Computed values

Cr2HfN4Zr (space group No. 65)
functional: SCAN
computed electronic band gap: 0.00 eV

ScF3 (space group Pm-3m)
functional: GW (G₀W₀@PBE)
computed electronic band gap: 10.89 eV

Ba2ClF2I (space group No. 99), -1% uniaxial strain along [110]
functional: HSE06@PBE
computed electronic band gap: 5.44 eV

C2Na2Pt (space group No. 164)
functional: HSE06@PBE
computed electronic band gap: 1.00 eV

Al4SSeTe2 (space group No. 156), at 8 GPa
functional: HSE06@PBE
computed electronic band gap: 1.00 eV

Al2NP2Sb (space group No. 119)
functional: PBE+D3
computed electronic band gap: 0.00 eV

Bi2GdY (space group No. 166)
functional: r2SCAN
computed electronic band gap: 0.00 eV

Mg2NaO10Ta3 (space group No. 123)
functional: B3LYP
computed electronic band gap: 3.33 eV

rock-salt SnTe (space group No. 225)
functional: PBE0
computed electronic band gap: 0.87 eV
experiment: band gap = 0.18 eV (rock salt)

AlGaIn2N4 (space group No. 156), P3m1 order with 40% unlike pairs
functional: PBEsol
computed electronic band gap: 0.61 eV

cubic O3PbZr (space group No. 221), started as Pmmm
functional: HSE06@PBE
computed electronic band gap: 3.48 eV

BaSrTi2O6 (space group P4/mmm), +1.5% uniaxial strain along [001]
functional: PBEsol
computed electronic band gap: 1.70 eV
experiment: Ba0.5Sr0.5TiO3 (alloy, Pm-3m): optical gap = 3.2 eV (film, spin-coated at 8000 rpm on Si(100), annealed 850 C, reflectance Tauc plot)